Computed values

revPBE gives aluminum boride (AlB2) in P6/mmm, hexagonal a lowest optical phonon at the zone centre (negative if imaginary) of 282.1 cm⁻¹. HSE06@PBE predicts that Al2SeS in P-6m2, hexagonal has a calculated band gap of 1.9 eV. DFT-PBEsol gives GeSn3Si2N8 in C2, monoclinic (+0.75% (001) biaxial strain) a volume of 12 Å³ per atom. PBE+U gives Gd2Co3Zn9 intermetallic in Cmcm, orthorhombic a lattice constant a of 12.53 Å, a lattice constant b of 7.764 Å and a lattice constant c of 9.207 Å. DFT-PBEsol gives MnPtCo6 intermetallic in P4/mmm, tetragonal (remark: not the ground state; doubtful) a density of states within about 0.2 eV of the Fermi level of 1.530 states/eV per atom and a spin polarisation near the Fermi level of -22.62 %. LDA (VWN) gives bismuth iodide (BiI) in P6_3/mmc, hexagonal a mean Fermi velocity of 4.653 10⁵ m/s. PET-OMat-S (machine-learned potential) gives TaTiMoP3 in P3m1 a lowest optical phonon at the zone centre (negative if imaginary) of 132.4 cm⁻¹. LAK predicts that HfSnO4 in R-3m (remark: doubtful: it includes the strain energy of another functional's geometry) has an energy of formation of -2.8 eV per atom. Vashishta (force field) gives β-quartz SiO2 (uniaxial strain ∥ [0001]: -0.5%) (remark: without LO-TO splitting) a top optical phonon of 595 cm⁻¹. Experimentally, unstrained SiO2 (P42/mnm) has a highest zone-centre phonon of 966.2 cm⁻¹ (Raman). revTPSS predicts that Al3AsSb2 in P3m1, trigonal has a hole mass (harmonic mean over directions) of 0.212 m_e. PET-OMat-S (machine-learned potential) predicts that Ti3AlC2 in P63/mmc (-1.5% biaxial strain in the (0001) plane) has a volume of 12 Å³ per atom. PW91 predicts that alpha-GeTe in R3m, rhombohedral has a mean electron mass of 0.27 electron masses. DFT-PBEsol predicts that tantalum niobium nitride (Ta2Nb3N5) in P-6m2, hexagonal (+2.4% (0001) biaxial strain) has a lattice constant a of 3.001 Å, a lattice constant c of 14.20 Å, a density of 10.66 g/cm³, a mean distance to the nearest neighbour of 2.237 Å, a shortest distance from Ta to its first shell of neighbours of 2.234 Å and a longest distance from Ta to its first shell of neighbours of 2.243 Å. MACE-MPA-0 (machine-learned potential) gives Ga3Al2N2As3 in R3m, rhombohedral (uniaxial strain ∥ [0001]: -0.75%) an energy relative to the unstrained cell of 0.458 meV/atom and a uniaxial stress, positive in tension of -1.079 GPa. DFT-r2SCAN predicts that Pb4GeSn3 in P2, monoclinic (uniaxial strain ∥ [001]: +2%) has a volume of 37 Å³ per atom. PBE+U gives MnCr2As2O10 in Fddd, orthorhombic a net moment of 0.6 μB per atom.